Calculated properties

At the DFT (PBEsol) level, Ag$_{2}$O in R$\bar{3}$m shows a V/N of 14 Å3/atom. Experimentally, Ag2O (Pn-3m) has a volume of 17.98 Å³/atom (diffraction). At the PET-MAD-S 1.6 (machine-learned potential) level, CuMgScZn in F$\bar{4}$3m shows a V/N of 17 Å3/atom.